Simulation summary

r2SCAN + spin-orbit coupling run on tin ditelluride (SnTe2) in I-42d, No. 122 finished: r2SCAN gap with the coupling = 0.42 eV
r2SCAN + spin-orbit coupling run on Ca2CeThP4 in P2/m, No. 10 finished: r2SCAN gap with the coupling = 0.71 eV
r2SCAN + spin-orbit coupling run on barium calcium tungstate (Ba2CaWO6) in C2/m, No. 12 finished: r2SCAN gap with the coupling = 3.33 eV [experiment: Ba2CaWO6 (I4/m): optical gap 3.6 eV (at room temperature, from the onset of optical absorption)]
r2SCAN + spin-orbit coupling run on BaZr(PO4)2 in P-3, No. 147 finished: r2SCAN gap with the coupling = 5.06 eV
r2SCAN + spin-orbit coupling run on SrLa5F17 in P1, No. 1 finished: r2SCAN gap with the coupling = 6.89 eV
r2SCAN + spin-orbit coupling run on Pb2OClF in Cmme, No. 67 finished: r2SCAN gap with the coupling = 2.84 eV
r2SCAN + spin-orbit coupling run on Rb3NiH5 in P4/mbm, No. 127 finished: r2SCAN gap with the coupling = 2.24 eV
r2SCAN + spin-orbit coupling run on Ba2LuSbO6 in Fm-3m finished: r2SCAN gap with the coupling = 4.34 eV